Benchmark for Li23Sr6 (Fm-3m)

Volume: calculated: r2SCAN 28.7 Å³/atom | lab: 28.40 Å³/atom (diffraction); 29.39 Å³/atom (diffraction)